Simulation summary

NbTaSc2O8 (Pnc2, no. 30) by MACE-MPA-0 (machine-learned potential) → frequency of the lowest Γ-point optical mode (negative values denote imaginary frequencies) 72.23 cm-1
TaGa (Cmmm, no. 65), uniaxial strain ε = -3% along [010] by DFT (PBE) → average volume per atom 16.6 Å³ per atom
hcp Fe (P63/mmc), +1.5% biaxial strain in the (0001) plane by r²SCAN+rVV10 → calculated bandgap energy 0.00 eV [lab value: unstrained Fe (Im-3m): band gap 0 eV (a metal, no gap)]
ordered Al0.25In0.75P (P-43m, no. 215), uniaxial strain ε = +2% along [110] by DFT (PBEsol) (remark: without LO-TO splitting) → highest-frequency Γ mode without LO–TO splitting 394 cm-1